{"compound": "matlockite (PbFCl)", "space_group": "#129", "system": "biaxially strained by -3% in the (100) plane", "method": "DFT-LDA", "volume [Å³/atom]": 18.4, "measured": "unstrained PbFCl (P4/nmm): volume = 20.32 Å³/atom (diffraction)"}
{"compound": "Ta3S5Te", "system": "2D form, +1% in-plane biaxial strain", "method": "DFT (PBE)", "mean distance to the nearest neighbour [Å]": 2.482, "height between the outermost atoms [Å]": 3.470, "shortest distance from Ta to its first shell of neighbours [Å]": 2.378, "longest distance from Ta to its first shell of neighbours [Å]": 2.597}
{"compound": "CdHgZn2S4", "space_group": "P3m1", "system": "-1% biaxial strain in the (0001) plane", "method": "PET-MAD-S 1.6 (machine-learned potential)", "volume [Å³/atom]": 22.3}
{"compound": "Zn2CdTe3", "space_group": "#156", "method": "DFT-LDA", "shear modulus (Hill average) [GPa]": 21.15, "Young's modulus (Hill average) [GPa]": 55.82, "elastic constant C11 [GPa]": 82.92, "elastic constant C12 [GPa]": 36.02, "elastic constant C13 [GPa]": 32.93}
{"compound": "WHfO4", "space_group": "#4", "system": "[100] axis strained uniaxially by +2.4%", "method": "PET-OMAD-S (machine-learned potential)", "energy relative to the unstrained cell [meV/atom]": 3.610, "uniaxial stress, positive in tension [GPa]": 4.582}
{"compound": "ZnMg3O4", "space_group": "#221", "system": "[111] axis strained uniaxially by -1.5%", "method": "rigid-ion Morse (force field)", "energy relative to the unstrained cell [meV/atom]": 1.778, "uniaxial stress, positive in tension [GPa]": -4.005}
{"compound": "NbTiO4", "space_group": "#65", "system": "biaxially strained by +3% in the (001) plane", "method": "DFT (PBEsol)", "density of states within about 0.2 eV of the Fermi level [states/eV per atom]": 0.482, "energy relative to the unstrained cell [meV/atom]": 22.03, "mean in-plane stress, positive in tension [GPa]": 10.64}
{"compound": "BaFCl", "space_group": "P4/nmm", "method": "HSE06@PBE", "theoretical band gap [eV]": 6.78}
{"compound": "Zn2GaAl3O8", "space_group": "Cm", "system": "-3% biaxial strain in the (010) plane", "method": "PBE+D4", "theoretical smallest direct gap [eV]": 2.622}
{"compound": "Pd3Pt3La2", "space_group": "#115", "system": "biaxially strained by +1% in the (100) plane", "method": "DFT-LDA", "volume [Å³/atom]": 17.8}
{"compound": "TaNbSe5", "space_group": "I4mm", "system": "at 8 GPa", "method": "r2SCAN meta-GGA", "density of states within about 0.2 eV of the Fermi level [states/eV per atom]": 0.735}
{"compound": "SnCu2MgS4", "space_group": "#82", "system": "[001] axis strained uniaxially by +1.5%", "method": "DFT (PBEsol)", "mean transverse strain [%]": -0.611}
{"compound": "CdSiSeTe2", "system": "2D form, -0.5% in-plane uniaxial strain perpendicular to the shortest lattice vector", "method": "DFT (PBE)", "energy relative to the unstrained cell [meV/atom]": 0.028, "uniaxial stress, positive in tension [N/m]": -0.170}
{"compound": "Sn2Ag2Ni3Cu", "space_group": "#25", "method": "r2SCAN meta-GGA", "density of states within about 0.2 eV of the Fermi level [states/eV per atom]": 0.508}
{"compound": "HfTiTaN3", "space_group": "P-3m1", "method": "r2SCAN meta-GGA", "formation energy [eV/atom]": -1.65}
{"compound": "NbMo2N3", "space_group": "P-6m2", "method": "PET-MAD-S 1.6 (machine-learned potential)", "volume [Å³/atom]": 10.3}
{"compound": "ZrHfGe2", "space_group": "Immm", "method": "DFT (PBE)", "formation energy [eV/atom]": -0.54}
{"compound": "HfZrN2", "space_group": "P-6m2", "system": "-1.5% biaxial strain in the (11-20) plane", "method": "PET-MAD-S 1.6 (machine-learned potential)", "energy relative to the unstrained cell [meV/atom]": 9.364, "mean in-plane stress, positive in tension [GPa]": -8.655}
{"compound": "YNaAsBr", "space_group": "#160", "method": "GW (G0W0 from PBEsol)", "theoretical band gap [eV]": 2.85}
{"compound": "SnMn4SiO8", "space_group": "#119", "method": "PBE+U", "net magnetic moment [μB/atom]": 0.00}
{"compound": "AgInCuSn", "space_group": "Pm", "system": "at 1.5 GPa", "method": "DFT (PBE)", "volume [Å³/atom]": 20.5}
{"compound": "Zr4HfC2O3", "space_group": "#166", "method": "SevenNet-0 (machine-learned potential)", "bulk modulus [GPa]": 198}
{"compound": "Ge9Si", "space_group": "#119", "system": "biaxially strained by +2.4% in the (001) plane", "method": "DFT (PBEsol)", "volume [Å³/atom]": 23.1}
{"compound": "zinc-blende InAs", "space_group": "F-43m", "system": "+1% uniaxial strain along [001]", "method": "HSE03", "theoretical band gap [eV]": 0.25, "measured": "unstrained InAs (F-43m): band gap = 0.35 eV (bulk)"}